First-principles data

- orthorhombic Pt₂GeSi in Pmn2₁: rSCAN density of states within about 0.2 eV of the Fermi energy 0.217 states/eV per atom
- Ni2In3 in P-3m1, (0001) surface, 15.9 Å film: LDA density of states within about 0.2 eV of the Fermi energy 0.372 states/eV per atom
- (110)-oriented tetragonal ZrTiN₂ surface in P4/mmm, 8.9 Å film: PBE density of states within about 0.2 eV of the Fermi energy 0.504 states/eV per atom
- (11-20)-oriented rhombohedral Si₂CGe surface in R3m, 6.8 Å film: PBEsol density of states within about 0.2 eV of the Fermi energy 0.282 states/eV per atom
- (100)-oriented tetragonal LaMnAs surface in P4/nmm, 8.0 Å film: r2SCAN+rVV10 density of states within about 0.2 eV of the Fermi energy 0.770 states/eV per atom, spin polarisation in the vicinity of the Fermi level -24.15 %, maximum atom-resolved spin moment 2.639 μB
- monoclinic Mo₂ReS₅Se in Cm, 2D form, 1 layer: optB88-vdW density of states within about 0.2 eV of the Fermi energy 0.477 states/eV per atom
- hexagonal WPI in P6₃mc, 2D form, 2 layers: r2SCAN+rVV10 density of states within about 0.2 eV of the Fermi energy 0.477 states/eV per atom
- (110)-oriented tetragonal NiCuAl₂ surface in P4/mmm, 8.2 Å film: PBE (remark: doubtful) density of states within about 0.2 eV of the Fermi energy 0.365 states/eV per atom
- rhombohedral CuScAsCl in R3m, 2D form, 2 layers: LDA density of states within about 0.2 eV of the Fermi energy 0.900 states/eV per atom, maximum atom-resolved spin moment 0.000 μB
- orthorhombic PtNi₂Al₃ in Cmmm: PBE density of states within about 0.2 eV of the Fermi energy 0.391 states/eV per atom
- Zr3TiN2 in Amm2, (010) surface, 7.7 Å film: r2SCAN density of states within about 0.2 eV of the Fermi energy 0.722 states/eV per atom
- PdSi in P4/nmm, (101) surface, 11.3 Å film: PBE (remark: doubtful) density of states within about 0.2 eV of the Fermi energy 0.377 states/eV per atom
- (10-10)-oriented hcp Ru surface, 4.7 Å film: PBE density of states within about 0.2 eV of the Fermi energy 1.361 states/eV per atom
- monoclinic CrAsSe₄ in P2/m, 2D form, 2 layers: LDA density of states within about 0.2 eV of the Fermi energy 0.510 states/eV per atom, spin polarisation in the vicinity of the Fermi level 25.61 %, maximum atom-resolved spin moment 2.212 μB
- (111)-oriented L12 PdPt₃ surface, 4.6 Å film: PBE density of states within about 0.2 eV of the Fermi energy 2.186 states/eV per atom
- (010)-oriented orthorhombic WIrO₄ surface in Cmmm, 10.1 Å film: PBE density of states within about 0.2 eV of the Fermi energy 0.439 states/eV per atom
- (10-10)-oriented hexagonal TaSiC₂ surface in P6₃mc, 8.3 Å film: PBE density of states within about 0.2 eV of the Fermi energy 0.189 states/eV per atom
- TiSe in Pnma, (001) surface, 9.3 Å film: r2SCAN density of states within about 0.2 eV of the Fermi energy 1.352 states/eV per atom
- (11-20)-oriented rhombohedral NaCu₄Sb₂ surface in R-3m, 4.3 Å film: PBE density of states within about 0.2 eV of the Fermi energy 0.359 states/eV per atom
- TaPbSe2 in P-6m2, (11-20) surface, 3.5 Å film: PBE (remark: doubtful) density of states within about 0.2 eV of the Fermi energy 0.596 states/eV per atom
- (101)-oriented tetragonal MnFe surface in P4/mmm, 7.9 Å film: PBEsol (remark: doubtful) density of states within about 0.2 eV of the Fermi energy 1.376 states/eV per atom
- hcp Ni in P63/mmc: LDA density of states within about 0.2 eV of the Fermi energy 1.947 states/eV per atom, average band velocity magnitude at EF 2.174 10⁵ m/s, spin polarisation in the vicinity of the Fermi level -80.85 %, maximum atom-resolved spin moment 0.570 μB [measured: Ni (Fm-3m): ordered moment 0.62 μB (for Ni, neutron scattering)]
- monoclinic RuCo in P2/m: PW91 density of states within about 0.2 eV of the Fermi energy 1.466 states/eV per atom, spin polarisation in the vicinity of the Fermi level -10.27 %, maximum atom-resolved spin moment 1.238 μB
- TiCoNiAl in P4mm, (110) surface, 8.3 Å film: r2SCAN density of states within about 0.2 eV of the Fermi energy 0.683 states/eV per atom
- (110)-oriented bcc Li surface, 4.9 Å film: PBE density of states within about 0.2 eV of the Fermi energy 0.514 states/eV per atom
- (001)-oriented tetragonal NbGe₂ surface in I4/mmm, 8.5 Å film: PBEsol density of states within about 0.2 eV of the Fermi energy 0.384 states/eV per atom
- (110)-oriented orthorhombic Fe₂PtPd surface in Pmmm, 8.7 Å film: PBE density of states within about 0.2 eV of the Fermi energy 0.850 states/eV per atom, spin polarisation in the vicinity of the Fermi level -57.87 %, maximum atom-resolved spin moment 3.206 μB
- (111)-oriented cubic Mn surface in Fm-3m, 6.1 Å film: RPBE (remark: doubtful) density of states within about 0.2 eV of the Fermi energy 1.666 states/eV per atom
- Mo2GeSi3 in Amm2, (010) surface, 9.1 Å film: PBEsol density of states within about 0.2 eV of the Fermi energy 0.478 states/eV per atom
- rhombohedral PbSnSe₂Te in R3m, 2D form, 2 layers: rVV10 density of states within about 0.2 eV of the Fermi energy 0.439 states/eV per atom
- rhombohedral Au₂CdHfSn₂ in R3m: PBE density of states within about 0.2 eV of the Fermi energy 0.242 states/eV per atom
- rutile VO2 in P42/mnm: r2SCAN density of states within about 0.2 eV of the Fermi energy 0.460 states/eV per atom, spin polarisation in the vicinity of the Fermi level 100 %, maximum atom-resolved spin moment 0.902 μB